Calculated properties

alpha-Bi2SeO5 (-1.5% biaxial strain in the (100) plane) was studied in r2SCAN+D3(BJ), where its calculated lowest direct band-gap energy E_dir equals 3.272 eV.
Within DFT (PBE), KBa4Sb3O (space group #140) is found to have a calculated lowest direct band-gap energy E_dir of 1.093 eV.
Within HSE06@PBE, Cd2ZnS2Se (space group #156) (+3.6% uniaxial strain along [11-20], other dimensions held) is found to have a calculated lowest direct band-gap energy E_dir of 1.756 eV.
delafossite LuAgO2 (space group #166) was studied in HSE06@PBE, where its calculated lowest direct band-gap energy E_dir equals 4.489 eV.
Within vdW-DF2, CdSnO2 (space group #99) is found to have a calculated lowest direct band-gap energy E_dir of 1.732 eV.
Within GW (G₀W₀@LDA), 3C-silicon carbide (space group #216) (-1% uniaxial strain along [001]) is found to have a calculated lowest direct band-gap energy E_dir of 5.704 eV. In experiments on unstrained SiC (cubic, F-43m), the smallest direct gap is 6.0 eV (300 K).
Within HSE06@PBE, Cs2NaF3 (space group #164) is found to have a calculated lowest direct band-gap energy E_dir of 7.787 eV.
Within HSE06@PBE, tantala (Ta2O5) (space group #12) (+1.6% uniaxial strain along [010]) is found to have a calculated lowest direct band-gap energy E_dir of 5.069 eV. Experimentally, unstrained Ta2O5 (Amm2) has a band gap of 4.0 eV (powder, diffuse reflectance).
CdZnS2 (space group P3m1) was studied in DFT (r2SCAN), where its calculated lowest direct band-gap energy E_dir equals 1.963 eV.
Within DFT (PBE), TiGe (space group #186) (on the lattice of SnGe) is found to have a calculated lowest direct band-gap energy E_dir of 0.597 eV.
Ge3SiO8 (space group #148) (+2.4% biaxial strain in the (0001) plane) was studied in GW (G₀W₀@PBE), where its calculated lowest direct band-gap energy E_dir equals 2.669 eV.
Within r2SCANh, stannic oxide (SnO2) (space group #227) is found to have a calculated lowest direct band-gap energy E_dir of 3.397 eV. Experiment gives SnO2 (rutile, P42/mnm) a band gap of 3.7 eV (0 K).
Within hybrid DFT (HSE06), a 2D sheet of HfZrTiSe6 (remark: doubtful: the step to a band edge, which was taken from another method's bands, may not hold here) is found to have a calculated lowest direct band-gap energy E_dir of 1.347 eV.
ScIn4Al3N8 (space group #6) was studied in HSEsol, where its calculated lowest direct band-gap energy E_dir equals 2.071 eV.
Na4LiBr5 (space group I4/mmm) (-0.5% uniaxial strain along [001]) was studied in DFT (PBE), where its calculated lowest direct band-gap energy E_dir equals 4.067 eV.
Within PBE0@PBE, Zr3SiO8 (space group #10) (at 10 GPa) is found to have a calculated lowest direct band-gap energy E_dir of 5.525 eV.